DFT results

Task: estimate the PBEsol result for Ag2CdSnSeSTe2 (space group Cm) (remark: without LO-TO splitting).
Answer: highest zone-center phonon 286 cm⁻¹

Task: estimate the HSE06 result for BaZnSi (space group P-6m2).
Answer: density of states within about 0.2 eV of the Fermi level 0.248 states/eV per atom, mean Fermi velocity 1.860 10⁵ m/s, shear modulus (Hill average) 34.15 GPa, Young's modulus (Hill average) 82.14 GPa, elastic constant C11 104.7 GPa and elastic constant C12 25.56 GPa

Q: What does r2SCAN give for φ-AgIn2 (-3% biaxial (001) strain at constant perpendicular cell length)?
A: The density of states within about 0.2 eV of the Fermi level is 0.350 states/eV per atom and the mean in-plane stress, positive in tension is -5.270 GPa.

Q: What does PET-OMat-S (machine-learned potential) give for ordered KNaSe0.5Te0.5 (space group P4mm)?
A: The lowest optical phonon at the zone centre (negative if imaginary) is 64.39 cm⁻¹.

Task: estimate the PBEsol result for HgScOSe (space group C2/m).
Answer: mean distance from the Sc site to its 4 nearest neighbours 2.079 Å

Task: estimate the r2SCAN result for FePt5 (space group Cmmm).
Answer: formation energy -0.2 eV per atom

Task: estimate the MACE-MPA-0 (machine-learned potential) result for LaLuS2 (space group P4/mmm).
Answer: volume 23 Å³ per atom

Q: What does r2SCAN give for In4AlGaP2As4 (space group Cm)?
A: The volume is 26 Å³ per atom.

Q: What does r2SCAN+SOC give for Cs3K2AgSb2 (space group R-3m)?
A: The hole mass (harmonic mean over directions) is 1.103 m_e.

Task: estimate the HSE06 result for BaGeO3 (space group P212121).
Answer: computed band gap 5.5 eV

Task: estimate the r2SCAN result for Zn3SSeTe (space group Cm) (+2.25% shear strain between [001] and [010]) (remark: without LO-TO splitting).
Answer: highest zone-center phonon 300 cm⁻¹

Q: What does PBEsol give for anatase-type TaNO (under biaxial strain of +0.75% in the (001) plane)?
A: The static dielectric constant is 37.

Task: estimate the PBEsol result for AgHg2BS4 (space group Pmn21).
Answer: hole mass (harmonic mean over directions) 0.358 m_e, shear modulus (Hill average) 22.82 GPa, Young's modulus (Hill average) 61.88 GPa, Poisson's ratio (Hill average) 0.356, longitudinal speed of sound in a polycrystal 3.912 km/s and transverse speed of sound in a polycrystal 1.850 km/s

Q: What does PET-MAD-S 1.6 (machine-learned potential) give for L12 Ni3Sn (under biaxial strain of -1.5% in the (001) plane) (remark: without LO-TO splitting)?
A: The highest zone-center phonon is 265 cm⁻¹.

Q: What does HSEsol give for Li2PtO3 (space group C2/m) (at a pressure of 10 GPa)?
A: The computed band gap is 3.8 eV.
As measured, Li2PtO3 (C2/m) at ambient pressure has a band gap of 2.3 eV (UV-visible reflectance).

Q: What does PBEsol give for ordered CsSnCl2.5I0.5 (space group Amm2) (+2% biaxial (001) strain at constant perpendicular cell length)?
A: The computed smallest direct gap is 1.057 eV.

Task: estimate the PBEsol result for CaPbCl4 (space group P4/mmm).
Answer: elastic constant C13 23.82 GPa, elastic constant C33 85.07 GPa, elastic constant C44 6.35 GPa, Poisson's ratio (Hill average) 0.363, longitudinal speed of sound in a polycrystal 3.816 km/s and transverse speed of sound in a polycrystal 1.769 km/s

Task: estimate the MACE-MPA-0 (machine-learned potential) result for ordered Sr0.5Ca0.5AgAuSi2 (space group C222) (keeping the SrCaAg2Cu2Si4 lattice) (remark: without LO-TO splitting).
Answer: highest zone-center phonon 460 cm⁻¹

Task: estimate the PBEsol result for Mo2NbRu2Cu (space group P4mm).
Answer: bulk modulus 247 GPa

Q: What does HSE06 give for KNaN2Cl (space group C2/m)?
A: The formation energy is -0.7 eV per atom.

Q: What does PBEsol give for Li2InBS4 (space group I-4)?
A: The computed smallest direct gap is 2.984 eV.

Task: estimate the PBEsol result for HP-clinoenstatite MgSiO3 (under biaxial strain of -2.25% in the (001) plane).
Answer: energy relative to the unstrained cell 7.846 meV/atom and mean in-plane stress, positive in tension -5.806 GPa

Q: What does HSE06 give for CdAgZn (space group P-6m2)?
A: The formation energy is 0.0 eV per atom.

Task: estimate the PBEsol result for ordered Ga0.5Al0.5As0.75P0.25 (space group R3m).
Answer: computed smallest direct gap 1.054 eV

Q: What does PBEsol+D3 give for ordered CdS0.75Te0.25 (space group P-4m2) (remark: doubtful)?
A: The hole mass (harmonic mean over directions) is 0.247 m_e.

Task: estimate the HSE06 result for AuIn4 (space group Ccce).
Answer: formation energy -0.1 eV per atom

Q: What does r2SCAN give for orthorhombic ZnSnN2 (space group Pna21)?
A: The formation energy is -0.1 eV per atom.

Q: What does rev-vdW-DF2 give for SrCa4CdSe6 (space group C2/m)?
A: The formation energy is -1.8 eV per atom.

Q: What does GW (G0W0@r2SCAN) give for ScNaTe2 (space group R3m) (keeping the ScAgTe2 lattice)?
A: The computed smallest direct gap is 2.933 eV.

Q: What does r2SCAN give for pyrochlore-type Sc2Si2O7 (at a pressure of 4 GPa)?
A: The volume is 9 Å³ per atom.
Measurements on Sc2Si2O7 (C2/m) at ambient pressure find a volume of 11.47 Å³/atom (diffraction).

Q: What does HSE06 give for ScPO4 (space group P21/c) (keeping the ScSbO4 lattice)?
A: The computed smallest direct gap is 4.096 eV.

Q: What does PBEsol+SOC give for Pt2CuSi (space group P4/mmm) (keeping the Rh2CuSi lattice)?
A: The computed band gap is 0.0 eV.